Crystal, Space group, System, Theory, Remark, Result, observed
rock salt sodium iodide, -, at p = 1 GPa, r²SCAN, -, calculated Eg 4.64 eV, NaI (Fm-3m) at ambient pressure: band gap = 5.8 eV
NaCs2Cl3, P-3m1, -, PBEsol, without LO-TO splitting, highest optical phonon frequency at Γ 181 cm⁻¹, -
VTa2N3, P-6, "-2.25% biaxial strain in (0001), no Poisson relaxation", PBE, -, strain-induced change in total energy 26.11 meV per atom; average in-plane stress (tensile positive) -17.42 GPa, -
InGaS2, P-6m2, -, optB88-vdW, -, electron effective mass 0.14 m0, -
AuPd, R-3m, -, WC, -, calculated Eg 0.00 eV, -
NbTaLiAgO6, R3, uniaxial strain ∥ [0001]: +1%, PBE0@PBE, -, calculated Eg 4.99 eV, -
WSnO5, I4mm, -, LDA, -, electron effective mass 0.91 m0, -
SnZrSr2O6, I4/m, at p = 2.5 GPa, PBEsol, -, a-axis length 5.678 Å; unit cell dimension c 8.218 Å; crystal density 6.031 g/cc; mean nearest-neighbour (NN) spacing 2.155 Å; average nearest-neighbor distance at the 6-coordinate Zr site 2.066 Å, -
MoTiN2, P63/mmc, (0001) plane strained biaxially by -2%, MACE-MPA-0 (machine-learned potential), -, strain-induced change in total energy 19.44 meV per atom; average in-plane stress (tensile positive) -16.32 GPa, -
Sb2Ge2S5, -, freestanding sheet, r²SCAN, -, ionization energy 5.65 eV, -
Sn2Mg3O5, I4/mmm, fixed Mg3Zn2O5 cell, PBEsol, -, mean nearest-neighbour (NN) spacing 1.941 Å; average nearest-neighbor distance at the 6-coordinate Sn site 2.180 Å, -
Ag5Ge2, R-3m, (10-10) plane strained biaxially by -0.5%, PET-OMat-S (machine-learned potential), -, strain-induced change in total energy 0.118 meV per atom; average in-plane stress (tensile positive) -0.183 GPa, -
SiO2, P6422, +1.5% uniaxial strain along [1-100], PBEsol, -, volume per atom 13.9 A^3/atom, unstrained SiO2 (P6222): volume = 13.23 Å³/atom (diffraction)
SnTi2ZrO8, Imm2, -, MS2, -, direction-averaged hole mass mh (harmonic mean) 2.014 m0, -
germanium telluride, -, freestanding sheet, rev-vdW-DF2, -, CBM depth below vacuum 3.57 eV, -
hercynite (iron aluminate), -, uniaxial strain ∥ [110]: -1%, MACE-MPA-0 (machine-learned potential), -, "strain-induced change in total energy 0.612 meV per atom; σ (uniaxial, tension positive) -1.970 GPa", -
raspite (PbWO4), P21/c, +0.5% uniaxial strain along [100], HSE06, -, calculated minimum direct band gap 3.664 eV, "unstrained PbWO4 (P21/c): optical gap = 3.75 eV (6 K, exciton band from reflectance with Kramers-Kronig analysis)"
aluminum niobate, Imm2, (001) plane strained biaxially by +2%, GLLB-SC, -, electron effective mass 1.75 m0, -
TiSnTe4, P-3m1, at p = 3 GPa, LDA (VWN), -, electronic DOS in a window of about ±0.2 eV centered on the Fermi energy 0.583 states/eV per atom, -
Cd2SrS3, Cmmm, -, PBEsol, -, volume per atom 25.1 A^3/atom, -
AlLuLa2O6, R-3, -, PBE, -, calculated minimum direct band gap 4.384 eV, -
ScBa2NbO6, P4/mmm, -, SevenNet-l3i5 (machine-learned potential), -, E_f -3.02 eV atom⁻¹, -
Mn2RbCs2F7, I4/mmm, -, PBE+U, -, maximum site-projected spin moment 4.660 Bohr magnetons, -
TiSiC2, P3m1, "+2% biaxial strain in (0001), no Poisson relaxation", PBE0, -, calculated minimum direct band gap 2.397 eV, -
Al2GaPAs2, P3m1, -, PBE, -, calculated minimum direct band gap 1.208 eV, -
Ga2Al2NP3, Cm, -, PET-MAD-S 1.6 (machine-learned potential), -, VRH shear modulus G 62.00 GPa; Young's modulus (Voigt–Reuss–Hill average) 153.9 GPa; highest zone-center phonon frequency of the computed cell 603.7 cm⁻¹; E − E(C2 ordering) 0.476 meV per atom; Hill-averaged Poisson ratio 0.241; empirical Vickers hardness estimate 9.362 GPa, -
Re2SSe3, Cm, -, rev-vdW-DF2, -, volume per atom 20.4 A^3/atom, -
MoWO4, P-6m2, "-3% biaxial strain in (0001), no Poisson relaxation", optB88-vdW, -, electron effective mass 0.70 m0, -
cubic lanthanum aluminate, Pm-3m, uniaxial strain ∥ [110]: -1.5%, PBE, -, crystal density 6.428 g/cc; mean nearest-neighbour (NN) spacing 2.054 Å; shortest Al–neighbor distance in the first coordination shell 1.897 Å; maximum first-shell bond length around aluminum 1.920 Å; ⟨ε⊥⟩ 0.337 %, "unstrained LaAlO3 (perovskite, R-3c): density = 6.532 g/cm³ (from unit-cell volume)"
wurtzite lithium fluoride, -, -, HSE06@PBE, -, calculated Eg 9.87 eV, "LiF (Fm-3m): band gap = 13.7 eV (single crystal, direct)"
Al2W3Nb3, Pmm2, -, PET-MAD-S 1.6 (machine-learned potential), -, E_f -0.14 eV atom⁻¹, -
ZnMgO2, P3m1, -, LDA, -, calculated Eg 1.73 eV, "Mg0.5Zn0.5O (alloy): band gap = 4.5 eV (film, metastable solid solution)"